{"formula": "Cu3La3As4", "sg": "I-43d, no. 220", "xc": "r2SCAN meta-GGA", "formation energy [eV per atom]": -1.03}
{"formula": "BeB3O5F", "sg": "P1, no. 1", "xc": "DFT (PBE)", "formation energy [eV per atom]": -2.51}
{"formula": "Tl2C15F2", "sg": "P321, no. 150", "xc": "r2SCAN+rVV10", "formation energy [eV per atom]": -0.38}
{"formula": "CdLi3Ge", "sg": "R3m, no. 160", "xc": "r2SCAN+rVV10", "formation energy [eV per atom]": -0.30}
{"formula": "MnTlTe2", "sg": "R-3m, no. 166", "xc": "r2SCAN meta-GGA", "formation energy [eV per atom]": -0.44}
{"formula": "BiPd6Ce", "sg": "Fm-3m, no. 225", "xc": "DFT (PBE)", "formation energy [eV per atom]": -0.49}
{"formula": "Cr2PSe3Cl3", "sg": "Cc, no. 9", "xc": "DFT (PBE)", "formation energy [eV per atom]": -0.69}
{"formula": "ReWB4", "sg": "P-6m2, no. 187", "xc": "DFT (PBE)", "formation energy [eV per atom]": -0.39}
{"formula": "TiRbF4", "sg": "Pmma, no. 51", "xc": "r2SCAN+rVV10", "formation energy [eV per atom]": -3.54}
{"formula": "Fe3O4Br", "sg": "Cc, no. 9", "xc": "DFT (PBE)", "formation energy [eV per atom]": -1.08}
{"formula": "NbVBr6", "sg": "R-3", "xc": "r2SCAN+U", "formation energy [eV per atom]": -1.03}
{"formula": "OsK3N3", "sg": "C2/m, no. 12", "xc": "r2SCAN+rVV10", "formation energy [eV per atom]": -0.18}
{"formula": "Al2Li13Si3", "sg": "P-3m1, no. 164", "xc": "DFT (PBE)", "formation energy [eV per atom]": -0.23}
{"formula": "Fe3PtN", "sg": "Pm-3m", "xc": "r2SCAN+rVV10", "formation energy [eV per atom]": -0.24}
{"formula": "AuGd2ON", "sg": "P3m1, no. 156", "xc": "r2SCAN meta-GGA", "formation energy [eV per atom]": -2.01}
{"formula": "TlCsOF2", "sg": "P4/mmm, no. 123", "xc": "r2SCAN meta-GGA", "formation energy [eV per atom]": -1.94}
{"formula": "FeIr3", "sg": "Cmmm", "xc": "r2SCAN meta-GGA", "formation energy [eV per atom]": -0.11}
{"formula": "rutile PdF2", "sg": "P4_2/mnm, no. 136", "experiment": "formation enthalpy = -495 kJ/mol, or -1.71 eV per atom (at 298 K, by solution calorimetry)", "xc": "HSE06 hybrid DFT", "formation energy [eV per atom]": -1.39}
{"formula": "GaSe", "sg": "C2/m, no. 12", "experiment": "GaSe (P-6m2): formation enthalpy = -159 kJ/mol (298 K)", "xc": "HSE06+D3", "formation energy [eV per atom]": -0.63}
{"formula": "TcAl2", "sg": "I4/mmm", "xc": "r2SCAN meta-GGA", "formation energy [eV per atom]": -0.45}
{"formula": "Na2Mg(SO3)2·2H2O", "sg": "P-1", "xc": "HSE06+D3", "formation energy [eV per atom]": -1.62}
{"formula": "SnMn2Sb", "sg": "P6_3/mmc, no. 194", "xc": "r2SCAN meta-GGA", "formation energy [eV per atom]": -0.06}
{"formula": "Ca4LiAs2Te", "sg": "I4/mcm, no. 140", "xc": "DFT (PBE)", "formation energy [eV per atom]": -1.06}
{"formula": "Ca5Li2", "sg": "R-3m, no. 166", "xc": "r2SCAN+rVV10", "formation energy [eV per atom]": 0.09}
{"formula": "NaSbS2", "sg": "C2, no. 5", "xc": "r2SCAN meta-GGA", "formation energy [eV per atom]": -0.80}
{"formula": "Al3Bi4I13", "sg": "Cm, no. 8", "xc": "r2SCAN+D4", "formation energy [eV per atom]": -0.55}
{"formula": "ordered Zr0.5Ti0.5In", "sg": "P4/mmm, no. 123", "xc": "r2SCAN meta-GGA", "formation energy [eV per atom]": -0.33}
{"formula": "Zn3Ni2La", "sg": "P6/mmm, no. 191", "xc": "DFT (PBE)", "formation energy [eV per atom]": -0.36}
{"formula": "CrNa3O4", "sg": "Pmn2_1, no. 31", "xc": "DFT (PBE)", "formation energy [eV per atom]": -1.86}
{"formula": "CuHfGe", "sg": "P-62m, no. 189", "xc": "r2SCAN meta-GGA", "formation energy [eV per atom]": -0.46}
{"formula": "TiCuNaF7", "sg": "Imma, no. 74", "xc": "r2SCAN meta-GGA", "formation energy [eV per atom]": -3.01}
{"formula": "Al(OH)3", "sg": "R3c", "experiment": "Al(OH)3 (gibbsite, P21/c): formation enthalpy = -1293 kJ/mol (298 K)", "xc": "r2SCAN meta-GGA", "formation energy [eV per atom]": -1.86}